## Ta (Im-3m), -1% uniaxial strain along [001]
GGA-PBEsol results
DOS near E_F (about ±0.2 eV): 1.329 states/eV per atom
mean Fermi speed: 6.059 10⁵ m/s
directionally averaged bare plasma frequency: 9.125 eV
intraband plasma frequency ω_p (E ∥ ab): 9.056 eV
bare c-axis plasma frequency ω_p,c: 9.262 eV
ρ × λ (directional average): 4.111 10⁻¹⁶ Ω m²
measured: unstrained Ta (Im-3m): plasma energy 7.2 eV (295 K, Drude fit), plasma energy 6.2 eV

## Bi2 S2 Sb2 Se1 Te3 (Cm)
DFT-LDA results
remark: doubtful: it includes the strain energy of another functional's geometry
alloy formation enthalpy from the C2/m parent compounds BiSbSTe2 and BiSbSSe2: 10.71 meV per atom

## Al1 Cu1 Hf1 (P4/nmm)
GGA-PBEsol results
in-plane ρλ product: 10.67 10⁻¹⁶ Ω m²
ρλ along the c-axis: 17.93 10⁻¹⁶ Ω m²
Voigt-Reuss-Hill Poisson ratio ν_VRH: 0.344
isotropic aggregate V_P: 4.425 km/s
isotropic aggregate V_S: 2.155 km/s
θ_D^el: 284.2 K

## Au8 Hf1 Sc1 Zn2 (P-1)
r²SCAN results
average volume per atom: 17.5 Å^3/atom

## In3 Ni3 Rh3 Sc1 Y2 (Imm2), biaxial ε_∥ = -0.5%, (010) plane
r²SCAN results
length of lattice vector a: 4.590 Å
length of lattice vector b: 13.94 Å
length of lattice vector c: 6.348 Å
ρ: 8.600 g cm⁻³
⟨d_NN⟩: 2.732 Å
d_min(Rh–first shell): 2.691 Å

## Ba2 La1 Nb1 O6 (I4/m)
DFT-LDA results
remark: doubtful: it includes the strain energy of another functional's geometry
enthalpy of formation: -3.36 eV per atom

## boron monosulfide (P-3m1)
PBEsol+D3(BJ) results
calculated bandgap: 1.68 eV
measured: BS (rhombohedral (r-BS), R-3m): optical gap 3.1 eV (powder, absorption onset at 400 nm, p-type, UV-vis absorption)

## Mg2 N4 Si1 Sn1 (I-42m), uniaxial [100] strain of -4.5%, laterally clamped
GGA-PBEsol results
remark: without LO-TO splitting
highest phonon wavenumber at q = 0 (without LO–TO splitting): 825 cm⁻¹